Simulation summary

Crystal & Space group & System & Theory & Remark & Maximum zone-center phonon frequency (no LO-TO splitting) [1/cm] & observed \\
\hline
As1 Cl1 Mg2 & P3m1, #156 & - & MACE-MPA-0+D3(BJ) (machine-learned potential) & without LO-TO splitting & 322 & - \\
ZrSiO4 & Cmmm & at 6 GPa & DFT-PBEsol & without LO-TO splitting & 861 & ZrSiO4 (zircon, tetragonal, I41/amd) at ambient pressure: highest zone-centre phonon = 1008 cm⁻¹ (Raman spectroscopy) \\
Zr6TiTe2 & P-62m & - & MACE-MPA-0 (machine-learned potential) & without LO-TO splitting & 214 & - \\
Ga1 In1 Lu2 O6 & P-3m1, #164 & same cell size and shape as Sc2InGaO6 & DFT-PBEsol & without LO-TO splitting & 787 & - \\
SiGeO4 & F-43m & - & DFT-r2SCAN & without LO-TO splitting & 1170 & - \\
rock-salt ZnO & Fm-3m & +2% uniaxial strain along [110] & DFT-PBEsol & without LO-TO splitting & 273 & ZnO (P63mc): highest zone-centre phonon = 552 cm⁻¹ (the silent B1 mode, at 10 K, by inelastic neutron scattering, on a single crystal) \\
tin dioxide & P6_222, #180 & - & DFT-PBE & without LO-TO splitting & 853 & SnO2 (rutile, P42/mnm): highest zone-centre phonon = 779.5 cm⁻¹ (powder, 80 K, Raman spectroscopy) \\
La1 Na1 O6 Zr2 & Cm, #8 & - & MACE-MPA-0+D3(BJ) (machine-learned potential) & without LO-TO splitting & 793 & - \\
Ba2 S3 & I4_1md, #109 & ε = +4.5% along [001], all other strain components zero & DFT-PBEsol & without LO-TO splitting & 471 & - \\
Cd4 Mg2 S5 Se1 & P3m1, #156 & - & MACE-MPA-0+D3(BJ) (machine-learned potential) & without LO-TO splitting & 366 & - \\
half-Heusler MgCuBi & - & - & DFT-PBEsol & without LO-TO splitting & 196 & - \\
HfSSe & P3m1 & -3.6% biaxial strain in the (0001) plane & PBE+D3(BJ) & without LO-TO splitting & 327 & - \\
zirconium germanate & C2/m, #12 & same cell size and shape as ZrTiO4 & MACE-MPA-0 (machine-learned potential) & without LO-TO splitting & 779 & unstrained ZrGeO4 (I41/a): highest zone-centre phonon = 802 cm⁻¹ (powder, Raman spectroscopy) \\
Au1 Ni1 Pd1 Zn1 & F-43m, #216 & - & PET-OMat-S (machine-learned potential) & without LO-TO splitting & 187 & - \\
Bi1 In1 Pt2 Y1 & P4/nmm, #129 & - & DFT-PBEsol & without LO-TO splitting & 220 & - \\
Ca1 I8 Pb3 & - & two-dimensional crystal & RPBE & without LO-TO splitting & 158 & - \\
rock-salt sodium chloride & - & - & DFT-PBEsol & without LO-TO splitting & 167 & NaCl (Fm-3m): highest zone-centre phonon = 164 cm⁻¹ (film, far-infrared transmission) \\
C2 Mo1 Si1 & P6_3mc, #186 & +1% equibiaxial strain in (0001) & MACE-MPA-0 (machine-learned potential) & without LO-TO splitting & 642 & - \\
Br1 Cs1 I5 Rb1 Si1 & Imm2, #44 & - & PET-OMAD-S (machine-learned potential) & without LO-TO splitting & 308 & - \\
gallium selenide & - & two-dimensional crystal, +0.5% uniaxial strain along the shortest lattice vector & PET-MAD-S 1.6 (machine-learned potential) & without LO-TO splitting & 300 & - \\
Hf2 N5 Nb1 W2 & Cm, #8 & - & PET-OMat-S (machine-learned potential) & without LO-TO splitting & 642 & - \\
rutile titanium dioxide & P4_2/mnm, #136 & [110], [001] shear strain component = +1.8% & PET-OMAD-S+D3(BJ) (machine-learned potential) & without LO-TO splitting & 800 & unstrained TiO2 (P42/mnm): highest zone-centre phonon = 828 cm⁻¹ (300 K, polarised Raman) \\
1T-platinum disulfide & - & -2.4% equibiaxial strain in (0001) & rev-vdW-DF2 & without LO-TO splitting & 336 & PtS2 (P-3m1): highest zone-centre phonon = 343 cm⁻¹ (film, Raman) \\
hcp lutetium & - & - & DFT-PBE & without LO-TO splitting & 121 & - \\